{"formula": "In6S7", "sg": "P21/m", "xc": "rVV10", "computed band gap Eg [eV]": 0.19, "experiment": "band gap = 0.64 eV (single crystal, electrical conductivity and Hall coefficient against temperature)"}
{"formula": "antifluorite Li2S", "sg": "Fm-3m", "xc": "revPBE", "formation energy from the elements [eV atom⁻¹]": -1.31, "experiment": "formation enthalpy = -441.4 kJ/mol (298.15 K)"}
{"formula": "rock-salt SnTe", "sg": "Fm-3m", "xc": "RPBE", "formation energy from the elements [eV atom⁻¹]": -0.26, "experiment": "formation enthalpy = -60.67 kJ/mol, or -0.3144 eV/atom (298 K, mass spectrometry of the vapour)"}
{"formula": "CaP2Zn2", "sg": "P-3m1", "xc": "vdW-DF-cx", "formation energy from the elements [eV atom⁻¹]": -0.74}
{"formula": "AgSe2Tl", "sg": "P-31m", "xc": "r²SCAN+rVV10", "formation energy from the elements [eV atom⁻¹]": 0.07}
{"formula": "CuRb2S4V", "sg": "Fddd", "xc": "BEEF-vdW", "formation energy from the elements [eV atom⁻¹]": -1.08}
{"formula": "Mo3O8Zn2", "sg": "P63mc", "case": "cell and ions relaxed in r2SCAN+U", "xc": "evGW0", "computed band gap Eg [eV]": 3.09, "experiment": "band gap = 1.9 eV"}
{"formula": "CsCl-type RuZr", "xc": "vdW-DF-cx", "net magnetic moment μ [μB per atom]": 0.00}
{"formula": "MgO", "sg": "Fm-3m", "xc": "B3LYP", "remark": "of the electrons alone, at long wavelengths", "refraction index": 1.71, "optical birefringence": 0.000, "experiment": "refractive index = 1.74 (mean index)"}
{"formula": "cubic Cl3CsSn", "sg": "Pm-3m", "case": "at the r2SCAN+rVV10 geometry", "xc": "G0W0 and the Wannier-Mott model, for the lowest exciton, which may be dark or indirect", "remark": "with the binding by the Wannier–Mott model", "computed Eg (optical) [eV]": 1.84, "experiment": "optical gap = 2.83 eV (at room temperature, by diffuse reflectance, on a powder)"}
{"formula": "EuK2Se5Si", "sg": "P21/c", "xc": "r²SCAN0", "unit cell dimension a [Å]": 11.729, "b-axis length [Å]": 9.908, "c lattice constant [Å]": 8.950, "β [degrees]": 91.61}
{"formula": "Cl3Y", "sg": "C2/m", "xc": "DFT (r2SCAN)", "volume [Å³/atom]": 32.0, "experiment": "volume = 31.05 Å³/atom (diffraction)"}
{"formula": "LiO4PZn", "sg": "Cc", "xc": "PBE+D3", "formation energy from the elements [eV atom⁻¹]": -2.16}
{"formula": "orthorhombic FeLaO3", "sg": "Pnma", "xc": "AM05", "net magnetic moment μ [μB per atom]": 0.59, "experiment": "saturation moment per atom = 0.0088 μB (orthorhombic perovskite, single crystal, in a saturating field, weak ferromagnetic moment of canted antiferromagnet, bulk)"}
{"formula": "CoPS3", "sg": "C2/m", "xc": "LAK", "volume [Å³/atom]": 20.4}
{"formula": "danburite (B2CaO8Si2)", "xc": "revPBE+D3", "unit cell dimension a [Å]": 8.011, "b-axis length [Å]": 7.782, "c lattice constant [Å]": 8.808, "experiment": "a = 8.038, b = 7.73, c = 8.752 Å (diffraction, on the paper's own axes)"}